Simulation summary

At the strained cells' levels (r2SCAN, without spin-orbit coupling) level, Ba3Bi4 [P2_13] (temperature: 300, bands: hse06, carriers: holes, doping: 19) shows a deformation potential constant for holes of 1.0 eV.
At the r2SCAN+rVV10, from the Fermi surface level, Te3Se4 [C2/c] shows a ⟨ħω_p⟩ of 2.54 eV.
At the r2SCAN meta-GGA level, LiBa4Ge2ON5 [P-1] shows a mass density of 5.48 g/cm^3, an E_hull (compound itself excluded from the hull) of 29 meV/atom and an E_coh per atom of 4.39 eV per atom.
According to r2SCAN meta-GGA, the (112) surface of LiMnN2 [I-42d] has an E_surf of 1.18 J/m2.
According to r2SCAN meta-GGA, ScMo2O6N [Pa-3] has a mass density of 3.05 g/cm^3, an E_hull (compound itself excluded from the hull) of 70 meV/atom and an E_coh per atom of 5.99 eV per atom.
At the r2SCAN meta-GGA level, Ba2CaMg2As2F4 [I4/mmm] shows a mean atomic volume of 20.5 A^3/atom.
At the DD-r2SCANH with spin-orbit coupling level, Hg3Te2I2 [Cmm2] shows a smallest vertical gap relative to the band gap Eg, both from DD-r2SCANH of 0.01 eV.
According to r2SCAN meta-GGA, a (111) slab of LiCdIn2 [P4/mmm] has an E_surf of 0.47 J/m2.
According to r2SCAN meta-GGA, Ca5SnGeTe3 [Amm2] has a ΔEf of -1.42 eV per atom.
At the r2SCANh level, BaCd(O2)2 [P2_1/c] shows a ΔEf of -1.32 eV per atom.
According to r2SCAN meta-GGA, Y3Al3V2O12 [Ia-3d] has a mass density of 4.71 g/cm^3, an E_hull (compound itself excluded from the hull) of 4 meV/atom and an E_coh per atom of 6.72 eV per atom.
At the r2SCAN meta-GGA level, MnTiS2 [P-6m2] shows a mean atomic volume of 15.9 A^3/atom.
According to r2SCAN+rVV10, Se11S [C2] has a mean atomic volume of 26.6 A^3/atom.
At the r2SCAN+rVV10 level, Li8(NO3)6(O2) [P2_1/c] shows a ΔEf of -1.13 eV per atom.
According to r2SCAN+U, CdVO3 [Pnma] has a net magnetization of 0.20 Bohr magnetons per atom. Experiment gives it a net moment of 0.2 μB/atom (roughly, at 2 K, by SQUID magnetometry, on a polycrystal).
According to HSE06 hybrid DFT, ZnSnF6 [R-3] has a conduction-band DOS effective mass from HSE06 of 0.54 m_e, a HSE06 Fermi surface complexity factor for electrons of 1, a HSE06 electron effective mass along the lightest direction of 0.51 m_e, a HSE06 electron effective mass along the heaviest direction of 0.57 m_e, an assured Fermi surface complexity factor for electrons from HSE06 of 1 and an assured electron DOS mass mde calculated with the HSE06 hybrid functional of 0.54 m_e.